Fe5Pt2Ni3 in P4/mmm (-0.5% biaxial strain in the (001) plane) was studied in DFT (PBEsol), where its electronic density of states near the Fermi level (within about 0.2 eV) equals 0.708 states/eV per atom, its spin polarisation of the electronic states near the Fermi level equals -45.77 %, its maximum local spin moment equals 2.694 μB, its strain energy per atom equals 0.611 meV atom⁻¹ and its average in-plane stress (tensile positive) equals -1.629 GPa.

Within PET-OMAD-S+D3(BJ) (machine-learned potential), 2H-gallium antimonide (+0.5% (0001) biaxial strain) is found to have a strain energy per atom of 0.524 meV atom⁻¹ and an average in-plane stress (tensile positive) of 0.593 GPa.

beta-sodium disulfide was studied in HSE06@PBE, where its theoretical bandgap equals 2.26 eV.

Within PBE+D3(BJ), S1 Se3 Ti2 in P3m1 is found to have an atomic volume of 20.4 Å3/atom.

Within PBE+D3(BJ), O8 Te2 Zr1 in P-3m1 (remark: doubtful) is found to have a harmonic average of the effective mass of holes over crystal directions of 3.649 m_e.

Al2 As1 P1 in Cc was studied in PET-OMAD-S (machine-learned potential), where its heat of formation equals -0.50 eV per atom.

Ag2 Au1 Bi2 in Cmce (P = 0.5 GPa) was studied in r2SCAN meta-GGA, where its d_max from Ag to its first coordination shell equals 3.017 Å and its relative volume change equals -0.717 %.

In3Al5P8 in P3m1 was studied in DFT (PBEsol), where its theoretical bandgap equals 1.12 eV.

Co4 Fe2 Pb1 Si1 in R-3m (+1% (0001) biaxial strain) was studied in PET-OMat-S (machine-learned potential), where its atomic volume equals 12.8 Å3/atom.

Au1 Ge1 Sc1 in P6_3mc (+3% (11-20) biaxial strain) was studied in r2SCAN meta-GGA, where its cell parameter a equals 4.394 Å, its unit cell dimension c equals 7.123 Å, its theoretical density equals 9.035 g/cm³, its mean NN distance equals 2.691 Å, its min. Ge–1NN distance equals 2.611 Å and its d_max from Ge to its first coordination shell equals 3.437 Å. In the lab, unstrained Au1 Ge1 Sc1 (P63mc) shows a = 4.308, c = 6.846 Å (X-ray diffraction).

Within PET-OMat-S (machine-learned potential), CaPb2 in P63/mmc (-1% biaxial strain in the (0001) plane) is found to have an atomic volume of 32.4 Å3/atom.

Within r2SCAN meta-GGA, Ti2Ru4PtAl3 in R3m (-3% uniaxial strain along [0001]) is found to have a ⟨ε_⊥⟩ of 0.859 %.

Ba4 Bi2 N1 P1 in Amm2 was studied in r2SCAN meta-GGA, where its theoretical density equals 5.859 g/cm³, its mean NN distance equals 3.005 Å, its cell parameter a equals 5.903 Å, its unit-cell edge length b equals 4.236 Å, its unit cell dimension c equals 22.95 Å and its d_avg (Ba site to first-shell neighbours) equals 2.983 Å.

Cl2 P2 Ti1 W1 in P-6m2 was studied in rev-vdW-DF2, where its theoretical density equals 5.839 g/cm³, its mean NN distance equals 2.537 Å, its cell parameter a equals 3.002 Å, its unit cell dimension c equals 13.28 Å and its ⟨d_NN⟩ (Ti site, 6-fold coordination) equals 2.540 Å.

NiAs-type IrSn (ε_[1-100] = +3%, uniaxial) was studied in PET-OMat-S (machine-learned potential), where its atomic volume equals 20.1 Å3/atom. Experiment gives unstrained IrSn (P63/mmc) a volume of 19.05 Å³/atom (diffraction).

Within DFT-LDA, NbN in P63mc is found to have a heat of formation of -1.06 eV per atom. Measurements on NbN (hexagonal) find a formation enthalpy of -56.8 kcal/mol.

Mo3 S8 W1 in Imm2 (+1.2% (010) biaxial strain) was studied in PBE+D3(BJ), where its d_max from S to its first coordination shell equals 2.415 Å and its lattice strain perpendicular to the (010) planes equals -0.399 %.

Zn2SSe in P-4m2 was studied in DFT (PBE), where its atomic volume equals 22.3 Å3/atom.

wurtzite CdSe in P63mc (+3% uniaxial strain along [0001], other dimensions held) was studied in optB88-vdW (remark: without LO-TO splitting), where its highest Γ-point phonon frequency equals 169 cm-1.

PbSb2O6-type calcium metaantimonate in P-31m was studied in DFT (PBE), where its harmonic average of the effective mass of holes over crystal directions equals 3.296 m_e.

NbSn2S6 in P-3m1 was studied in rev-vdW-DF2, where its atomic volume equals 21.6 Å3/atom.

Within DFT (PBEsol), Cl5 O4 Re2 in P1 (-0.75% (001) biaxial strain) (remark: doubtful) is found to have a CBM effective mass of 3.86 m_e.

Within AM05, Ge5 Si4 Sn1 in I-4 (ε_[001] = +1%, uniaxial) is found to have a CBM effective mass of 0.27 m_e.

Within DFT (PBEsol), Fe2 Ge1 O4 in Fd-3m (non-spin-polarized) (remark: doubtful) is found to have an electronic density of states near the Fermi level (within about 0.4 eV) of 0.877 states/eV per atom.

Within DFT (PBE), VN (vanadium nitride) in Fm-3m is found to have an atomic volume of 8.8 Å3/atom. As measured, it has a volume of 8.82 Å³/atom (293 K, diffraction).

Within GFN1-xTB (tight binding), B2 N1 P1 in P-6m2 (remark: doubtful: it relaxed to a cell whose proportions differ from the given one's by over 8%) is found to have an atomic volume of 11.7 Å3/atom.

Within PET-OMAD-S (machine-learned potential), Ge1 Si1 in P-3m1 is found to have an atomic volume of 21.2 Å3/atom.

LaGaAl2O6 in R3 was studied in DFT (PBE), where its minimum optical phonon frequency ω_min at the Γ point (imaginary modes negative) equals 120.1 cm-1.

Within PET-MAD-S 1.6 (machine-learned potential), Bi1 Cu3 P1 in Pmm2 (remark: doubtful: it relaxed to a cell whose proportions differ from the given one's by over 8%) is found to have a Voigt–Reuss–Hill shear modulus of 19.23 GPa and a Young's modulus E in the Hill approximation of 53.02 GPa.

Within DFT (PBEsol), Au1 Cu1 Ni4 Sn2 in R-3m (+1.5% (0001) biaxial strain) is found to have a lattice strain perpendicular to the (0001) planes of -1.125 %.

AsS (arsenic monosulfide) in P6_3/mmc was studied in DFT-LDA (remark: doubtful: it includes the strain energy of another functional's geometry), where its structural energy difference relative to the P21/c form equals 277.5 meV atom⁻¹.

Co1 Cu1 Ni1 Ru1 in F-43m was studied in DFT (PBEsol), where its average Fermi velocity equals 1.404 10⁵ m/s and its maximum local spin moment equals 2.000 μB.